Computed values

1. Rh3Sn in P63/mmc: r2SCAN meta-GGA mean atomic volume 15 Å³ per atom
2. MgPd6Zn in P4/mmm: r2SCAN meta-GGA mean atomic volume 15 Å³ per atom
3. Y3HfSb5 in P63/mcm: r²SCAN+rVV10 mean atomic volume 26 Å³ per atom
4. NaSr3Mg8 in R3m: r2SCAN meta-GGA mean atomic volume 31 Å³ per atom
5. ScHfCu6 in Pmm2: r2SCAN meta-GGA mean atomic volume 14 Å³ per atom
6. MnFeAl2 in Pmmm: r2SCAN meta-GGA mean atomic volume 13 Å³ per atom
7. LiCaRuF6 in P-31c: r2SCAN meta-GGA mean atomic volume 13 Å³ per atom
8. Ca5AuGa2 in I4/mcm: r2SCAN meta-GGA mean atomic volume 29 Å³ per atom
9. LaYS2 in R-3m: r2SCAN meta-GGA mean atomic volume 23 Å³ per atom
10. Co4PdPt4 in I4/mmm: r2SCAN meta-GGA mean atomic volume 13 Å³ per atom
11. Ca2Pd7 in R-3m: r2SCAN meta-GGA mean atomic volume 18 Å³ per atom
12. Cs2(SeH)I in P21/m: r²SCAN+rVV10 mean atomic volume 36 Å³ per atom
13. Sr4BiAt5 in C2/m: r²SCAN+rVV10 mean atomic volume 46 Å³ per atom
14. UPt2 in Cmcm: r2SCAN meta-GGA mean atomic volume 20 Å³ per atom [lab value: volume = 18.61 Å³/atom (diffraction)]
15. C2H10F7N2Ta in C2/c: r²SCAN+rVV10 mean atomic volume 9 Å³ per atom [lab value: volume = 9.46 Å³/atom (100 K, diffraction)]
16. TiRhSi in P-62m: r2SCAN meta-GGA mean atomic volume 14 Å³ per atom